Simulation summary

According to DFT (PBEsol), CaLaS2F (P4/nmm) (remark: without LO-TO splitting) has a highest zone-center phonon of 358 cm⁻¹. According to DFT (PBEsol), KRbNa2ZrTe4 (P2) (remark: without LO-TO splitting) has a highest zone-center phonon of 242 cm⁻¹. At the PET-MAD-S 1.6 (machine-learned potential) level, YTlSSe (P-6m2) (-3.6% [0001] uniaxial strain) (remark: without LO-TO splitting) shows a highest zone-center phonon of 275 cm⁻¹. At the PET-MAD-S 1.6 (machine-learned potential) level, VRuP (F-43m) (remark: without LO-TO splitting) shows a highest zone-center phonon of 317 cm⁻¹. According to r2SCAN+D3(BJ), oxygen (O) (Cmme) (remark: without LO-TO splitting) has a highest zone-center phonon of 1608 cm⁻¹. At the SevenNet-0 (machine-learned potential) level, RuRh2Pt (I-4m2) (remark: without LO-TO splitting) shows a highest zone-center phonon of 161 cm⁻¹. At the HSE06 hybrid DFT level, Heusler FeCo2Ge (Fm-3m) (-0.8% uniaxial strain along [111]) (remark: without LO-TO splitting) shows a highest zone-center phonon of 258 cm⁻¹. According to PET-MAD-S 1.6 (machine-learned potential), Ga2Al2As3Sb (Amm2) (remark: without LO-TO splitting) has a highest zone-center phonon of 358 cm⁻¹. At the HISS level, In2AlGaTe4 (I-42m) (remark: without LO-TO splitting) shows a highest zone-center phonon of 329 cm⁻¹. At the DFT (PBEsol) level, MgHg2ZnS4 (R3m) (remark: without LO-TO splitting) shows a highest zone-center phonon of 363 cm⁻¹. At the rVV10 level, AtCl3 (Cmc2_1) ([100], [001] shear strain component = +1.8%) (remark: doubtful: it relaxed to a cell whose proportions differ from the given one's by over 8%; without LO-TO splitting) shows a highest zone-center phonon of 292 cm⁻¹. At the PET-OMat-S (machine-learned potential) level, MgAsSe2Br (C2/m) (remark: without LO-TO splitting) shows a highest zone-center phonon of 281 cm⁻¹. At the PET-OMAD-S (machine-learned potential) level, CuCd2AlS4 (I-4) (constrained to the CuHg2AlS4 lattice) (remark: without LO-TO splitting) shows a highest zone-center phonon of 420 cm⁻¹. According to DFT (PBEsol), Nb2C (P-3m1) (+1.6% biaxial strain in the (10-10) plane) (remark: without LO-TO splitting) has a highest zone-center phonon of 657 cm⁻¹. According to SG4, InAl3P2SbAs (Amm2) (under 4.5 GPa pressure) (remark: without LO-TO splitting) has a highest zone-center phonon of 433 cm⁻¹. According to revPBE0, Ag2Ga2S3Te (C2) ((010) plane strained biaxially by -1.5%) (remark: without LO-TO splitting) has a highest zone-center phonon of 350 cm⁻¹. According to DFT-LDA, cubic BaNbO3 (remark: without LO-TO splitting) has a highest zone-center phonon of 567 cm⁻¹. According to SevenNet-0 (machine-learned potential), VPd2Au (P4/mmm) (remark: without LO-TO splitting) has a highest zone-center phonon of 229 cm⁻¹. According to DFT (PBEsol), MgZn2Se3 (I-4m2) (-2% biaxial strain in the (001) plane) (remark: without LO-TO splitting) has a highest zone-center phonon of 332 cm⁻¹. When C (P63/mmc) is measured, the highest zone-centre phonon is 1588 cm⁻¹ (hexagonal graphite, infrared spectroscopy). At the r2SCAN+rVV10 level, graphite (C) (P63/mmc) (remark: without LO-TO splitting) shows a highest zone-center phonon of 1610 cm⁻¹. At the r2SCAN meta-GGA level, Mg3Au2Cu (Cmmm) (remark: without LO-TO splitting) shows a highest zone-center phonon of 288 cm⁻¹. At the DFT (PBEsol) level, MgNb2Rh3 (P4/mmm) (remark: without LO-TO splitting) shows a highest zone-center phonon of 297 cm⁻¹. At the PET-MAD-S 1.6+D3(BJ) (machine-learned potential) level, Bi4Sb2Se3 (P-3m1) (on the lattice of Bi4As2Se3) (remark: without LO-TO splitting) shows a highest zone-center phonon of 173 cm⁻¹. According to optPBE-vdW, ScNbCo4 (F-43m) (remark: without LO-TO splitting) has a highest zone-center phonon of 334 cm⁻¹.